Experimentally, Bi2Se3 (tetradymite-type layered, R-3m) has an optical gap of 0.82 eV (few layers, film, 2 layers, optical absorption). A two-dimensional crystal of rhombohedral Bi₂Se₃ (2-layer) was studied in HSE06@PBE, where its calculated lowest direct bandgap equals 0.873 eV.
A two-dimensional crystal of SnZnSe₂ (R3m, no. 160) (1 ML) was studied in PBE+D3(BJ) (remark: doubtful), where its E_vac − E_CBM equals 4.8 eV.
Within HSE06@PBE, a two-dimensional crystal of WMoO₆ (Pmc2₁, no. 26) (1 ML) (remark: doubtful) is found to have an IP of 9.8 eV.
Within rev-vdW-DF2, a HfZrO₄(100) slab (Pmmn, no. 59) (d_slab = 7.1 Å) is found to have an IP of 6.1 eV.
As measured, Cr (Im-3m) has a mean surface energy of 2.3 J/m² (at the melting point). Within MACE-MPA-0 (machine-learned potential), a bcc Cr(110) slab (d_slab = 8.0 Å) is found to have a surface energy σ of 3.1 J m⁻².
Neutral V_{Ti} (next to 6 S) in a sheet of Ti₃S₅Se (27-atom host supercell) was studied in RPBE (remark: doubtful: the average over energy may be far from the value at the Fermi level itself, and can even change the other way), where its near-Fermi-level density of states (DOS, window half-width ≈ 0.4 eV) equals 0.082 states/eV per atom.
a NiCoAl(110) slab (F4̄3m, no. 216) (d_slab = 3.9 Å) was studied in PBE, where its calculated bandgap equals 0.0 eV.
Within PBE, a TiAl(112̄0) slab (P6̄m2, no. 187) (d_slab = 4.3 Å) is found to have a work function φ of 3.9 eV.
Within LDA, Hf3Ru3BiP2 (P-6) is found to have a V/N of 16 Å3/atom.
Experiment gives Cs2O (R-3m) a band gap of 2.0 eV (n-type). The (11-20) surface of anti-CdCl2-type Cs2O (R-3m) (18.6 Å film) was studied in PBEsol, where its calculated bandgap equals 0.9 eV.
Within PBEsol, an In₅P₂As₂Sb(100) slab (I4̄m2, no. 119) (d_slab = 4.3 Å) is found to have a calculated lowest direct bandgap of 1.079 eV.
When ZnS (phase not stated) is measured, the ionisation energy is 7.5 eV. The (11-20) surface of wurtzite ZnS (P63mc) (9.5 Å film) was studied in PBE, where its IP equals 6.2 eV.
A sheet of TaNbSeSTe2 was studied in PBE, where its enthalpy of formation equals -0.7 eV atom⁻¹.
Within PBEsol, the (11-20) surface of MnFe3 (P-6m2) (4.9 Å film) (remark: doubtful: the cells may differ in a second way, such as a distortion that only some of them made, so their differences needn't come from the stated change) is found to have a surface energy σ of 4.0 J m⁻².
When TlI (Cmcm) is measured, the ionisation energy is 5.6 eV (photoelectric emission). The (001) surface of TlI (Fm-3m) (10.7 Å film) was studied in PBE, where its IP equals 5.4 eV.
Lu₂AlGaB₈ (Amm2, no. 38) was studied in PBEsol (remark: doubtful), where its near-Fermi-level density of states (DOS, window half-width ≈ 0.4 eV) equals 0.123 states/eV per atom.
Within LDA, LiAgNb₂N₃F₃ (C2, no. 5) (remark: doubtful: it includes the strain energy of another functional's geometry) is found to have an enthalpy of formation of -1.7 eV atom⁻¹.
a LiGa₃(111) slab (Pm3̄m, no. 221) (d_slab = 7.0 Å) was studied in SCAN (remark: doubtful), where its near-Fermi-level density of states (DOS, window half-width ≈ 0.2 eV) equals 0.340 states/eV per atom.
Experimentally, unstrained AlSb (F-43m) has a band gap of 1.6 eV (300 K). AlSb (P3m1, no. 156) (ε_biaxial = -0.75%, strain plane (0001)) was studied in HSEsol, where its calculated widest band gap in the vicinity of the Fermi level equals 1.821 eV and its calculated energy gap between occupied and unoccupied states equals 1.821 eV.
A (010) thin film of CoTe₂ (around 9 angstroms thick, outermost tellurium swapped out for selenium) was studied in PBEsol, where its work function φ equals 5.0 eV.
a delta′-Ti₂N(001) slab (I4₁/amd, no. 141) (d_slab = 11.1 Å) was studied in PBE, where its work function φ equals 3.5 eV.
Within PBEsol, the (0001) surface of Pt2Ga3 (P-3m1) (15.8 Å film) is found to have an avg. NN distance rNN of 2.554 Å, a height difference between the highest and lowest nuclei in the film of 14.06 Å and a separation of the closest pair of atoms of 2.491 Å.
SnSiO₄ (C2, no. 5) was studied in PBE (remark: doubtful), where its direction-averaged hole mass mh (harmonic mean) equals 3.125 m_0.
Ag₈SO₃ (F4̄3m, no. 216) was studied in PBE+D3(BJ) (remark: doubtful: it includes the strain energy of another functional's geometry), where its enthalpy of formation equals 0.0 eV atom⁻¹.
Neutral Hᵢ in NbTi₃O₈ (Cmmm, no. 65) (24-atom host supercell) was studied in optB88-vdW, where its near-Fermi-level density of states (DOS, window half-width ≈ 0.4 eV) equals 0.399 states/eV per atom.
Mg₄Cu₃AuSn₄ (P4̄3m, no. 215) was studied in PET-MAD-S 1.6 (machine-learned potential), where its G_Hill equals 39.84 GPa, its VRH Young's modulus equals 100.1 GPa, its frequency of the highest optical mode at Γ in the computed cell equals 264.3 cm⁻¹, its ΔE_mix vs. F4̄3m MgCuSn and F4̄3m MgAuSn equals 1.513 meV/atom, its polycrystalline Poisson's ratio ν (Hill average) equals 0.257 and its longitudinal wave velocity of the polycrystalline aggregate equals 4.320 km/s.
Within PBEsol, SrAl₂Si₂ (P3̄m1, no. 164) is found to have a V/N of 22 Å3/atom.
In the lab, TiO2 (I41/amd) shows a band gap of 3.2 eV (anatase, bulk value). Within HSE06, anatase (TiO₂) is found to have a calculated bandgap of 3.6 eV.
NiClI (R3m, no. 160) was studied in LDA+U, where its largest atomic spin magnetic moment equals 1.471 Bohr magnetons.
a Ti₂GeSi₃(100) slab (C2, no. 5) (d_slab = 4.2 Å) was studied in SevenNet-0 (machine-learned potential), where its surface energy σ equals 1.1 J m⁻².
Neutral V_{N} (5-fold site) in Ta₄N₅ (I4/m, no. 87) (36-atom supercell, Ta-rich conditions) was studied in PBEsol, where its formation energy E_f equals 0.6 eV.
Te_{S} in 1T-VS₂ (P3̄m1, no. 164) (on 1 of 18 sublattice sites) was studied in r2SCAN+D3(BJ), where its energy of substitution equals 1.1 eV.